DFT results

(100)-oriented LiNO2·H2O surface in P21/c; r2SCAN+rVV10; E<sub>vac</sub> − E<sub>CBM</sub> (semilocal DFT): 3.31 eV; depth of the valence band maximum below the vacuum level in semilocal DFT: 6.53 eV
Ca<sub>4</sub>GaNbO<sub>8</sub> in P2<sub>1</sub>/c, #14; HSE06; computed min. direct gap: 4.97 eV
Y<sub>2</sub>Fe<sub>3</sub>Al in R-3m, #166; r2SCAN; Wulff shape elongation: 1; particle flatness (Wulff model): 1; average surface energy of the equilibrium crystal shape: 1.49 J/m²; formation energy of a 5 nm nanoparticle: 0.081 eV atom⁻¹; particle sphericity from the Wulff construction: 0.97
rock-salt ScAs in Fm-3m; r2SCAN; volume: 20.5 A^3/atom [experimental value: volume 20.39 Å³/atom (diffraction)]
Ag2CdSiTeS3 in Cm, Pd on Ag's site; the study of a defect (r2SCAN, against HSE06's band edges); defect formation energy (DFE) with E<sub>F</sub> at the center of the band gap, under defect-favoring growth conditions: 0.89 eV
bismuth cobaltite (BiCoO<sub>3</sub>) in Pnma, #62; HSE06; computed band gap E<sub>g</sub>: 1.61 eV [experimental value: BiCoO3 (tetragonal perovskite, P4mm): band gap 1.7 eV (powder, soft X-ray emission and absorption)]
Hg<sub>27</sub>TeS<sub>26</sub> (110) in F-43m, #216; r2SCAN; γ<sub>surf</sub>: 0.23 J/m²
As2 Ca1 Li1 Ni2 in No. 164; r2SCAN; E<sub>form</sub>: -0.76 eV atom⁻¹
TaS<sub>4</sub> in P4/mcc, #124; r2SCAN; net magnetization: 0.00 μ_B/atom
Cu<sub>2</sub>CdSiTe<sub>2</sub>Se<sub>2</sub> in Fmm2, #42; HSE06; computed min. direct gap: 1.18 eV; computed E<sub>g</sub> (with SOC): 1.06 eV
Cu<sub>2</sub>CdGeTe<sub>3</sub>Se in Cm, #8; r2SCAN+rVV10; shear modulus G: 23 GPa; modulus of elasticity: 61 GPa
ErPSe<sub>4</sub> in P-1, #2; the RPA on parting layers (on PBEsol's orbitals, with r2SCAN+D4's spacing and relaxation); exfoliation energy in the random phase approximation: 13.1 meV Å⁻²